Computed values

r²SCAN run on Sr2CdO2ClBr (I4mm) finished: cell volume per atom = 20.8 Å³ per atom
r²SCAN run on Sn2In2Te5 (Cm) finished: cell volume per atom = 32.6 Å³ per atom
HISS run on V5Ni (P2/m), (001) in-plane biaxial strain of +1% finished: cell volume per atom = 12.6 Å³ per atom
BEEF-vdW run on Nb3Se2Te4 (P3m1), external pressure of 2 GPa finished: cell volume per atom = 25.6 Å³ per atom
r²SCAN run on wolframite-type MgMoO4 (P2/c), (001) in-plane biaxial strain of -1.2% finished: cell volume per atom = 10.7 Å³ per atom; vs experiment: unstrained MgMoO4 (C2/m): volume 13.23 Å³/atom (293 K, diffraction)
BEEF-vdW run on Ta5Ag (P2/m) finished: cell volume per atom = 18.2 Å³ per atom
r2SCAN+SOC run on Ti2GaGe3 (Amm2), (001) in-plane biaxial strain of +1.6% finished: cell volume per atom = 16.2 Å³ per atom
GGA-PBEsol run on ordered Cs1.5Rb0.5N3Cl (P4) finished: cell volume per atom = 24.5 Å³ per atom
r²SCAN run on NbPt (P4/mmm) finished: cell volume per atom = 16.1 Å³ per atom
HSE06+D3(BJ) run on H2SeCl (P1), external pressure of 2 GPa finished: cell volume per atom = 16.4 Å³ per atom
HSE run on SrO2 (P4_2/mnm) finished: cell volume per atom = 15.2 Å³ per atom; vs experiment: SrO2 (I4/mmm): volume 13.76 Å³/atom (diffraction)
r²SCAN run on PdCo2InSb (P3m1) finished: cell volume per atom = 16.1 Å³ per atom